Compound & Space group & Case & Theory & Remark & Result & experiment \\
\hline
SnPtS$_{4}$ & P$\bar{3}$m1 & +3% uniaxial strain along [1-100] & SCAN0 & - & theoretical smallest direct gap 2.926 eV & - \\
ordered KCsS$_{0.5}$Se$_{0.5}$ & P4mm & - & MS2 & - & theoretical smallest direct gap 2.304 eV & - \\
Rb$_{3}$AsSe$_{4}$ & I$\bar{4}$3m & - & GW (G0W0 from PBE) & - & theoretical smallest direct gap 3.076 eV & - \\
Al2B2N2SbAs & Cm & on the lattice of Ga2B2N2SbAs & HISS & doubtful & theoretical smallest direct gap 0.352 eV & - \\
SrAgP & P6$_{3}$/mmc & on the lattice of BaAgP & HSE06 & - & theoretical smallest direct gap 0.424 eV & - \\
ilmenite ZnSnO$_{3}$ & - & - & HSE06 & - & theoretical smallest direct gap 3.436 eV & band gap 3.7 eV (powder, optical absorption) \\
Sr2Se3 & I41md & at 3 GPa & HSE06 & - & theoretical smallest direct gap 1.176 eV & - \\
YAs$_{2}$P & Pm & - & HSE06 & doubtful & theoretical smallest direct gap 0.532 eV & - \\
ordered Cd$_{0.2}$Mg$_{0.8}$O & I$\bar{4}$m2 & - & HSE06 & - & theoretical smallest direct gap 3.346 eV & - \\
YScIn$_{2}$N$_{4}$ & Pmm2 & -3% uniaxial strain along [001], other dimensions held & evGW0@r2SCAN & - & theoretical smallest direct gap 2.851 eV & - \\
TiSi2C3 & P3m1 & at 15 GPa & GW (G0W0 from PBE) & - & theoretical smallest direct gap 1.838 eV & - \\
RbNa$_{2}$SbSeS$_{3}$ & Cm & on the lattice of CsNa2SbSeS3 & GW (G0W0 from r2SCAN) & - & theoretical smallest direct gap 4.184 eV & - \\
BS & Fmm2 & on the lattice of BSe & HSE06+D3 & - & theoretical smallest direct gap 3.695 eV & - \\
ordered RbNa$_{0.5}$Li$_{0.5}$Se & P$\bar{4}$m2 & - & LDA & - & theoretical smallest direct gap 2.268 eV & - \\
ZnIn$_{2}$Se$_{4}$ & P$\bar{4}$2m & - & HSE06 & - & theoretical smallest direct gap 1.845 eV; hole mass (harmonic mean over directions) 0.356 m_e & ZnIn2Se4 (alloy, I-42m): smallest direct gap 1.82 eV \\
HfZrO4 & Pmn21 & -3% uniaxial strain along [100] & OFR2 & - & theoretical smallest direct gap 2.852 eV & - \\